DFT results

Crystal; Symmetry; Case; Method; Remark; Result; observed
ordered W₀.₅Mo₀.₅O₃; P2₁/m; -; optB88-vdW; -; electron effective mass m* 0.59 m_0; -
yttrium scandium aluminum nitride (YSc₄AlN₆); P4mm; -; DFT (PBE); -; DOS within ~0.4 eV of EF 0.033 states/eV per atom; -
intermetallic TiTaMo₂; Pmmm; -; EAM (force field); -; volume per atom 16.6 Å³ per atom; -
ordered GaP₀.₈₇₅As₀.₁₂₅; R3; -1% biaxial strain in the (0001) plane; DFT (PBEsol); -; volume per atom 18.4 Å³ per atom; -
lead bromide (PbBr₂); -; two-dimensional crystal; DFT (PBEsol); -; conduction band minimum below the vacuum level 4.25 eV; -
intermetallic NiCdIn₈; C222; -; SevenNet-l3i5 (machine-learned potential); without LO-TO splitting; ω_max(Γ) 154 1/cm; -
barium zinc cadmium oxide (BaZnCd₂O₄); P4/mmm; -; MACE-MPA-0 (machine-learned potential); without LO-TO splitting; ω_max(Γ) 556 1/cm; -
gallium arsenide (GaAs); -; -2.4% biaxial strain in the (001) plane, other dimensions held; GFN1-xTB (tight binding); without LO-TO splitting; ω_max(Γ) 235 1/cm; unstrained GaAs (F-43m): highest zone-centre phonon 268.2 cm⁻¹ (far-infrared ellipsometry)
Ag₆SbBi; P6̄m2; -; DFT (r2SCAN); doubtful: it includes the strain energy of another functional's geometry; formation enthalpy 0.16 eV per atom; -
In6GaAlN8; Pm; at 9 GPa; HSE06@PBE; -; calculated band gap 1.14 eV; -
ordered Zr₀.₅Ti₀.₅S₂; P3̄m1; +1.2% biaxial strain in the (0001) plane; MACE-MPA-0+D3(BJ) (machine-learned potential); without LO-TO splitting; ω_max(Γ) 335 1/cm; -
Mo2AlC MAX phase; P63/mmc; -; DFT (PBEsol); doubtful: it includes the strain energy of another functional's geometry; formation enthalpy -0.21 eV per atom; -